[HSE] 21R-SiC: calculated direct band gap = 3.958 eV [experimental value: SiC (3C, F-43m): smallest direct gap 6.0 eV (298 K)]
[GGA-PBEsol] barium strontium hafnium oxide (BaSrHf₂O₆) (P4/mmm), +1.6% (110) biaxial strain, out-of-plane dimension fixed: effective mass of electrons = 0.47 m0
[r²SCAN] calcium boride (CaB₆) (Pm3̄m): volume = 10.1 A^3/atom [experimental value: volume 10.17 Å³/atom (diffraction)]
[GGA-PBEsol] tantalum oxide (Ta₂O₅) (Pmmn): volume = 13.8 A^3/atom [experimental value: Ta2O5 (Pmmm): volume 12.73 Å³/atom (diffraction)]